Calculated properties

## Nb$_{2}$GeS in Imm2
optB86b-vdW results
calculated band gap: 0.00 eV

## Pb3S2Se in Immm, (001) surface, 12.7 Å film
GGA-PBEsol results
calculated band gap: 0.89 eV

## m-gallium telluride
PBE+D3(BJ) results
calculated band gap: 0.79 eV
observed: band gap = 1.8 eV (layered, 0 K)

## (10$\bar{1}$0)-oriented Sc$_{2}$InN$_{3}$ surface in P$\bar{3}$m1, 11.1 Å thick film
GGA-PBE results
calculated band gap: 0.31 eV

## MgScAlO4 in R3m, (11-20) surface, 4.9 Å film
GGA-PBEsol results
calculated band gap: 3.39 eV

## Li2AgF6 in P42/mnm, (100) surface, 4.7 Å film
GGA-PBEsol results
calculated band gap: 0.00 eV

## Sb$_{6}$Se$_{2}$Te$_{7}$ in C2/m
rev-vdW-DF2 results
calculated band gap: 0.00 eV

## WMoSe$_{3}$Te in Pmn2$_{1}$
HSE06@PBE results
calculated band gap: 1.12 eV

## anatase hafnium oxide
GGA-PBEsol results
calculated band gap: 4.51 eV
observed: HfO2 (phase not stated): band gap = 5.8 eV

## InSe (indium monoselenide) in R3m, sheet, 1L
PBE0@PBE results
calculated band gap: 3.06 eV
observed: InSe (R3m): band gap = 1.55 eV (nanostructure, 4 layers, 300 K, Photoluminescence)

## MgO (magnesium oxide), (110) film, with a thickness of about 8 Å
DFT-LDA results
calculated band gap: 2.86 eV

## Al$_{4}$Sb$_{3}$P in P$\bar{4}$3m
HSE06@PBE results
calculated band gap: 1.38 eV

## zinc-blende GaAs in F-43m, (110) surface, 10.1 Å film
HSE06@PBE results
calculated band gap: 1.39 eV
observed: bulk GaAs (F-43m): band gap = 1.42 eV (300 K, bulk)

## Ba2ZnCdO2Se2 in Pm
HSE03 results
calculated band gap: 1.20 eV

## (11$\bar{2}$0)-oriented Cs$_{2}$FI surface in R$\bar{3}$m, 7.2 Å thick film
GGA-PBEsol results
calculated band gap: 3.71 eV

## BaSrMgWO$_{6}$ in F$\bar{4}$3m
BLYP results
calculated band gap: 2.75 eV

## NiSi (nickel monosilicide), (100) film, approximately 10 Å thick, with Al on the outermost Si sites
revPBE results
calculated band gap: 0.00 eV

## CaMg3F8 in Pm-3m
revPBE results
calculated band gap: 6.04 eV

## (010)-oriented Ga$_{3}$P$_{2}$As surface in Cm, 17.5 Å thick film
PBE0@PBE results
calculated band gap: 2.29 eV

## (001)-oriented rutile vanadium dioxide surface, 7.1 Å thick film
WC results
calculated band gap: 0.00 eV
observed: bulk VO2 (monoclinic): band gap = 0.7 eV (semiconducting phase below 68 C)

## Sb4Se3SI4 in Pm
HSE06@PBE results
calculated band gap: 1.93 eV

## WMoSi4 in P21/m, (010) surface, 6.8 Å film
rSCAN results
calculated band gap: 0.00 eV

## Pd4Sb4Te3Se in R3
GGA-PBEsol results
calculated band gap: 0.00 eV

## Al$_{2}$O$_{3}$ (alumina) in P3$_{1}$21
HSE06@PBE results
calculated band gap: 5.36 eV
observed: Al2O3 (R-3c): band gap = 9.57 eV (at an unstated temperature, by vacuum ultraviolet spectroscopy)